When the lanthanum rhodium aluminum silicide La₂Rh₂AlSi (P4mm, tetragonal) is calculated with LDA (VWN), the density of states within about 0.2 eV of the Fermi level is 0.495 states/eV per atom. When V3Ge2Sn (Imm2) is calculated with PBEsol (remark: doubtful: it relaxed to a cell whose proportions differ from the given one's by over 8%; without LO-TO splitting), the highest zone-center phonon is 345 cm-1. When Mg3Mn2HgS6 (P3m1) is calculated with PBEsol (remark: not the ground state), the volume is 23 Å³/atom. We ran r²SCAN on Ga₃NPBi (P1, triclinic) and found that its density of states within about 0.4 eV of the Fermi level is 0.170 states/eV per atom and its highest zone-centre vibration of the computed cell is 568.2 cm⁻¹. We ran r²SCAN on TaGa₂AsO₈ (Cmmm, orthorhombic) (under biaxial strain of -2.4% in the (010) plane) and found that its lattice constant a is 6.150 Å, its lattice constant b is 6.629 Å, its lattice constant c is 5.804 Å, its density is 7.345 g/cm³, its mean distance to the nearest neighbour is 1.855 Å and its shortest distance from As to its first shell of neighbours is 1.798 Å. When monoclinic AgCNS (at p = 4 GPa) is calculated with HSE06, the theoretical band gap is 3.0 eV. In experiments on AgCNS (C2/c), the band gap is 3.4 eV (powder, nanostructure, diffuse reflectance). When PbCaSO₆ (P312, trigonal) is calculated with r²SCAN, the volume is 12 Å³/atom. When the strontium barium lead sulfide Sr₂BaPbS₄ (P2/m, monoclinic) is calculated with PBEsol, the lowest optical phonon at the zone centre (negative if imaginary) is 41.93 cm⁻¹, the mean electronic relative permittivity is 6.079 and the long-wavelength refractive index (mean over directions) is 2.466.